Simulation summary

We ran HSE on YAlC [Cmcm, orthorhombic] and found that its calculated band gap is 0.00 eV. We ran r²SCAN on TiNb2Ge6 [C222, orthorhombic] and found that its density of states within about 0.4 eV of the Fermi level is 0.311 states/eV per atom. When FeTeO3F [P21/c] is calculated with WC (remark: not the ground state), the largest spin moment on one atom is 3.942 μB. We ran r²SCAN on Ga4B4P5TeSb2 [P1, triclinic] (middle dopant pair) (remark: doubtful: the reference from which the result counts may be unsound) and found that its interaction energy of the pair (negative for attraction) is 0.268 eV. When the neutral oxygen vacancy (5-fold site) in Ca2IrO4 [Cmmm, orthorhombic] (28-site supercell) is calculated with r²SCAN, the largest shift of a host atom is 0.253 Å. We ran LDA on Sr2SnSb2 [P4/mbm, tetragonal] (remark: doubtful: it includes the strain energy of another functional's geometry) and found that its formation energy is -0.76 eV/atom. When Cd3Zn2SeTe4 [R3m] is calculated with rev-vdW-DF2 (remark: doubtful: it includes the strain energy of another functional's geometry), the formation energy is -0.42 eV/atom. When a neutral nickel-on-platinum antisite defect in a sheet of Pt3NiO8 (36-site supercell) is calculated with LDA, the electron affinity is 6.82 eV. When the (100) face of NbGeAs [P4/nmm, tetragonal] (8.9 Å slab) is calculated with GGA-PBEsol, the calculated band gap is 0.00 eV. When Li substituting for Zn in SrAu3Zn2 [P6/mmm] (8.33% Li) is calculated with BEEF-vdW, the density of states within about 0.4 eV of the Fermi level is 0.387 states/eV per atom. We ran HSE on a (100) slab of Cd2HgTe3 (film thickness ca. 14 Å, Miller–Bravais indices {11-20} in the hexagonal parent, Se substitution at the outermost Te positions) and found that its calculated band gap is 1.64 eV. We ran r2SCAN+D3(BJ) on NaH3Si2O6 [Fdd2, orthorhombic] and found that its mean electronic relative permittivity is 2.286 and its long-wavelength refractive index (mean over directions) is 1.512. When it is measured, the refractive index is 1.523 (grumantite, at 589 nm, greatest principal value). We ran r2SCAN+rVV10 on Zr2TaSiC4 [P3m1, trigonal] and found that its density of states within about 0.2 eV of the Fermi level is 0.378 states/eV per atom. When the (001) surface of TiPdSi [Pnma] (3.7 Å film) is calculated with r²SCAN, the mean distance to the nearest neighbour is 2.421 Å, the distance between the film's outermost nuclei is 2.014 Å and the shortest distance between two atoms is 2.359 Å. When Rb2Na4AsP [Pmm2, orthorhombic] is calculated with GGA-PBEsol, the transverse speed of sound in a polycrystal is 1.906 km/s and the elastic Debye temperature is 202.5 K. We ran HSE06@PBE on a free-standing 2D crystal of Sb4S3Se3 [Pmc21, orthorhombic] (1-layer) and found that its calculated band gap is 1.63 eV. As measured, Sb4S3Se3 (alloy, Pnma) has a band gap of 1.33 eV (nanostructure, optical absorption). We ran GGA-PBEsol on the (10-10) face of PdTl2F6 [P-3m1, trigonal] (10.2 Å slab) and found that its electron affinity is 4.99 eV. We ran r2SCAN+SOC on the neutral rhodium vacancy in Rh2Pt3 [I4/mmm, tetragonal] (45-site supercell) and found that its density of states within about 0.4 eV of the Fermi level is 1.438 states/eV per atom. We ran r2SCAN+D3(BJ) on InAlSe3 [Cmc21] and found that its shear modulus (Hill average) is 16.04 GPa, its Young's modulus (Hill average) is 41.70 GPa and its Poisson's ratio (Hill average) is 0.300. We ran rVV10 on BiIn2Sb3Te9 [Cm, monoclinic] and found that its formation energy is -0.17 eV/atom. When a (100) slab of HfTi2Al2 (thickness ≈ 7 Å, indices referred to the ordered cell) is calculated with GGA-PBEsol, the density of states within about 0.2 eV of the Fermi level is 1.257 states/eV per atom. We ran r²SCAN on the neutral cobalt self-interstitial in Rb2CoI4 [P21/m, monoclinic] (28-site supercell) and found that its largest shift of a host atom is 0.556 Å. We ran GGA-PBEsol on Zr substituting for Hf in HfNb2C2 [C2/m] (1 in 7) and found that its substitution energy is 0.01 eV. When the (010) face of InAl2B2As5 [Cm, monoclinic] (7.5 Å slab) is calculated with GGA-PBEsol, the electron affinity is 4.36 eV. We ran r2SCAN+D3(BJ) on the (010) surface of Sc6Cu5Zn [Cmmm] (20.5 Å film) and found that its calculated band gap is 0.00 eV. We ran GGA-PBEsol on the (001) surface of AuAsTe [P-1] (12.1 Å film) and found that its work function is 4.61 eV. When the (100) face of Ti5Te [Cmmm, orthorhombic] (8.1 Å slab) is calculated with GGA-PBEsol, the density of states within about 0.2 eV of the Fermi level is 1.558 states/eV per atom. We ran GGA-PBEsol on In2TeMoO8 [Cmmm] and found that its formation energy is -1.56 eV/atom. We ran MACE-MPA-0 (machine-learned potential) on a neutral C-on-Zn antisite in SrZnC2N4 [P21/m] (32-atom cell, from the pure elements) and found that its formation energy is 2.59 eV. We ran GGA-PBEsol on Fe4Al3Si [P4/mmm, tetragonal] and found that its net magnetic moment is 0.22 μB/atom. When Pt8ZrSn7 [C2/m, monoclinic] (dopants on nearby sites) is calculated with r²SCAN, the density of states within about 0.4 eV of the Fermi level is 0.349 states/eV per atom. When the neutral fluorine vacancy in Rb2TeO2F4 [I4/m, tetragonal] (36-site supercell) is calculated with GGA-PBEsol, the net spin moment of the cell is 1 μB and the largest spin moment on one atom is 0.289 μB.